Crystal & Space group & Case & expt. & Method & Remark & Result \\
\hline
triclinic ScSb5Se3Te6 & P1, #1 & neutral Sc_Sb (site 2 of 5), 30-atom cell, from the pure elements & - & mBEEF & doubtful: it includes the strain energy of another functional's geometry & formation energy -3.49 eV \\
ZrNb2C2 & - & slab cut parallel to the (100) plane, about 10 Å thick (on the ordered crystal's own axes), with B for the outermost C & - & DFT-PBEsol & - & mean distance to the nearest neighbour 2.184 Å; height between the outermost atoms 8.445 Å; distance from a replaced site to the nearest atom of the rest of the film 2.184 Å \\
orthorhombic Sc3ZnC & Cmcm, #63 & - & - & DFT-r2SCAN & - & calculated band gap 0.00 eV \\
monoclinic Ca2Ag3Au5P4 & Pm, #6 & - & - & DFT-PBEsol & - & volume 18.4 Å³ per atom \\
Dion–Jacobson CsBiNb2O7 & - & neutral V_Nb, 44-atom cell & - & HISS & - & calculated gap between filled and empty levels 1.695 eV; net spin moment of the cell 3 μB; largest spin moment on one atom 0.674 μB \\
trigonal Na2O & P-3m1, #164 & - & Na2O (Fm-3m): volume 14.25 Å³/atom (diffraction) & B3PW91 & - & volume 20.6 Å³ per atom \\
tetragonal Ir4Ni5 & I4/mmm, #139 & (110) slab, 5.5 Å film & - & DFT-PBEsol & - & density of states within about 0.2 eV of the Fermi level 1.854 states/eV per atom \\
monoclinic TiTa2C2 & C2/c, #15 & (110) slab, 4.4 Å film & - & DFT-r2SCAN & - & calculated band gap 0.00 eV \\